DFT results

Crystal, Symmetry, Theory, Volume [Å³/atom], observed
ScBaBSe4, "P2_1/m, monoclinic", r2SCAN, 24.3, -
GaPt8Pd2, "C2/m, monoclinic", r2SCAN, 15.1, -
Sr4Sn2N, I41/amd, r2SCAN, 29.5, -
Li4NiPdGe2, P-4m2, r2SCAN, 12.8, -
ZnPtNi, "Cm, monoclinic", r2SCAN, 13.0, -
ThRhGa, P-62m, r2SCAN, 20.3, -
Hf4CuC2S, P-6m2, r2SCAN, 15.2, -
TaNbCS2, P3m1, r2SCAN+rVV10, 16.1, -
Zr2KSe6, "Immm, orthorhombic", r2SCAN+rVV10, 24.8, -
Mn2Pd4AlSn, R-3m, r2SCAN, 15.4, -
NiBa2Sb2, "C2/m, monoclinic", r2SCAN+rVV10, 32.2, -
Mg2K3H7, "I4/mmm, tetragonal", r2SCAN, 14.3, -
C4H12AlLi, "P2_1/c, monoclinic", r2SCAN+rVV10, 9.1, "volume 9.75 Å³/atom (100 K, diffraction)"
PuTl5Te4, "C2/m, monoclinic", r2SCAN+rVV10, 34.7, -
Li4MgPt2In, P-4m2, r2SCAN, 15.5, -
MgRbCs2H5, "Immm, orthorhombic", r2SCAN, 21.0, -
ZrMgSc14, "Amm2, orthorhombic", r2SCAN, 24.6, -
Cm(OH)2Cl, "P2_1/m, monoclinic", r2SCAN, 12.5, -
FeNa4KO4, "Pbca, orthorhombic", r2SCAN+U, 14.7, -
Zr3NbC4, Cmmm, r2SCAN, 12.6, -
BiHoNa2S4, "P2/m, monoclinic", r2SCAN, 23.1, -
Ga2In2Sr, "I4/mmm, tetragonal", r2SCAN, 25.5, -
C14H13BrN2OS, "P-1, triclinic", r2SCAN+rVV10, 10.5, -
LaCa2LiTe4, "P2/m, monoclinic", r2SCAN+rVV10, 32.0, -